First-principles data

Compound & Symmetry & System & experimental value & Method & Remark & Result \\
\hline
BiTaO4 & Pnna & - & - & r2SCAN & - & depth of the self-trapped hole's level 1.54 eV; hole self-trapping energy 0.424 eV \\
AgZn2AlTe4 & I-42m & - & - & G0W0 with spin-orbit coupling & - & calculated band gap 2.05 eV \\
BiAsS3 & P212121 & - & - & r2SCAN+rVV10 & - & formation energy -0.28 eV per atom \\
MnFe3Si4 & R3 & - & - & r2SCAN & - & largest atomic moment 2.23 μB; magnetisation 0.68 T; size of the spin polarisation at Fermi level 80 %; lead of parallel spins over the best other order 12 meV per magnetic atom \\
B2 FeRh(110) surface & Pm-3m & - & - & r2SCAN & on (110), next to Fe and Rh & energy of H2O's fragments side by side in r2SCAN -1.03 eV \\
ZnBeSi2N4 & Pc & - & - & an optimally tuned hybrid with spin-orbit coupling & - & calculated band gap 6.70 eV \\
Li4Ag7Cd & P-1 & - & - & r2SCAN & - & bulk modulus 64 GPa \\
BiZrO4(01-1) surface & P-1 & - & - & r2SCAN & - & semilocal electron affinity 4.69 eV; semilocal ionisation energy 6.16 eV \\
cubic KTaO3 & - & - & formation enthalpy -1408 kJ/mol, or -2.919 eV/atom (perovskite, powder, calorimetry) & r2SCAN+rVV10 & - & formation energy -2.98 eV per atom \\
Y2HfO5 & Cmcm & - & - & HSE06 & - & calculated least direct gap 5.94 eV \\
Bi3Te2S2 & R-3m & - & - & r2SCAN+rVV10 & - & volume 30.0 Å³ per atom \\
SrRhPtSn2(201) surface & P4/nmm & - & - & r2SCAN & - & surface energy 1.05 J/m² \\
Hf4NbN4 & I4/m & - & - & r2SCAN & - & elongation of the equilibrium shape 1; flatness of the equilibrium shape 1.045; share of the equilibrium shape on its main form of face 62 %; mean surface energy of the equilibrium shape 1.85 J/m²; formation energy of a 5 nm particle -1.446 eV per atom; sphericity of the equilibrium shape 0.83 \\
Sc4Ge3(100) surface & I-43d & - & - & r2SCAN & - & surface energy 1.40 J/m² \\
NiAs-type TiS(21-30) surface & - & - & - & r2SCAN & - & work function 3.83 eV \\
chalcopyrite CuGaTe2(110) surface & - & against: water & - & HSE06, as a correction to r2SCAN+rVV10 & - & ionisation energy by HSE06 5.14 eV; electron affinity by HSE06 3.75 eV \\
SrAgHg & Pnma & - & - & r2SCAN & - & density 8.13 g/cm³; energy above competing phases -6 meV/atom; cohesive energy 2.14 eV/atom; states at Fermi level 0.61 per eV per atom \\
CuBeGaSe3 & Cm & element: H & - & the filling of voids (a learned potential's choice of filling) & - & H atoms taken up per formula unit 2 \\
CuAu-ordered GaAlAs2 & - & - & - & r2SCAN & - & net magnetic moment 0.00 μB per atom \\
high-pressure clinoenstatite (MgSiO3) & C2/c & - & MgSiO3 (enstatite, orthorhombic, Pbca): density 3.2 g/cm³ & r2SCAN & - & density 3.30 g/cm³; energy above competing phases 9 meV/atom; cohesive energy 6.04 eV/atom \\
Sr7Bi16HgO48 & P-31m & - & - & HSE06 & - & volume 15.8 Å³ per atom \\
YCu3AgBe & R3m & - & - & r2SCAN & - & shear modulus 57 GPa; Young's modulus 148 GPa \\
V6FeGa & Pm-3 & - & - & r2SCAN & - & shear modulus 93 GPa; Young's modulus 237 GPa \\
TlBF4 & Pnma & - & volume 16.17 Å³/atom (diffraction) & r2SCAN+rVV10 & - & volume 14.7 Å³ per atom \\